Co2PtNi (space group I4/mmm) by LDA (VWN) => density of electronic states g(E) within roughly 0.2 eV on either side of the Fermi level 1.177 states/eV per atom, mean Fermi velocity ⟨v_F⟩ 2.940 10⁵ m/s, spin polarisation near the Fermi level -67.19 %, maximum local spin moment 1.757 μ_B
BaLuO6Cl (space group P312) by r2SCAN+D4 => ΔH_f -1.4 eV atom⁻¹
YRuIn5 (space group P4/mmm) by PET-MAD-S 1.6 (machine-learned potential) => lowest q = 0 optical phonon frequency ν_opt (minus sign if imaginary) 65.00 1/cm
ScInSe2O6F2 (space group Pm) by OFR2 => directional harmonic mean hole mass ⟨1/m_h*⟩⁻¹ 1.901 m₀
zinc-blende BP (space group F-43m) by B1WC => computed direct gap E_g,dir 4.413 eV [expt.: BP (F-43m): smallest direct gap = 4.25 eV (film, photo- and electroreflectance)]
MgZnSeTe (space group R3m) by DFT-LDA => directional harmonic mean hole mass ⟨1/m_h*⟩⁻¹ 0.238 m₀
AgAu5Cd2 (space group I4/mmm) by DFT (PBEsol) => bulk modulus 141 GPa
TaVCSe2 (space group P3m1) by RPA@r2SCAN => ΔH_f -0.8 eV atom⁻¹
Cs2ThIBr5 (space group Cm) by PET-OMat-S (machine-learned potential) => cell volume per atom 44 Å³/atom
Pt4Se3S5 (space group Pm) by r2SCAN+D3(BJ) => directional harmonic mean hole mass ⟨1/m_h*⟩⁻¹ 1.326 m₀, shear modulus (VRH average) 27.39 GPa, isotropic Young's modulus in the Voigt–Reuss–Hill (VRH) scheme 69.00 GPa, maximum zone-centre vibrational frequency of the computational cell 346.0 1/cm, energy relative to the composition-weighted average of PtS2 and PtSe2 in their R-3m forms 5.052 meV/atom, ν_H 0.260
Ti2CoP (space group Amm2) by DFT (PBEsol) => density of electronic states g(E) within roughly 0.2 eV on either side of the Fermi level 1.171 states/eV per atom, mean Fermi velocity ⟨v_F⟩ 1.994 10⁵ m/s, shear modulus (VRH average) 71.85 GPa, isotropic Young's modulus in the Voigt–Reuss–Hill (VRH) scheme 190.3 GPa, direction-averaged Drude plasma frequency 3.300 eV, ⟨ρλ⟩ (orientational average) 10.04 10⁻¹⁶ Ω m²
Mg2LiCuV2O8 (space group Amm2) by DD-r2SCANH => computed band gap 3.4 eV
Ag2CdSiSe4 (space group I-42m), under uniaxial strain of +1% in the [001] direction by hybrid DFT (HSE06) => average strain perpendicular to the loading direction -0.384 %
Mg2Sc (space group Fd-3m) by DFT (PBEsol) => density of electronic states g(E) within roughly 0.2 eV on either side of the Fermi level 1.238 states/eV per atom
Hf2TaSe4Te2 (space group P3m1), uniaxial ε_[1-100] = +1%, ε_⊥ = 0 by HSEsol+SOC => computed band gap 0.0 eV
NbRu4Mo (space group P-6m2), in the unit cell of NbW4Mo by DFT (r2SCAN) => mean nearest-neighbour (NN) spacing 2.638 Å, average Ru-site bond length (8 nearest neighbors) 2.829 Å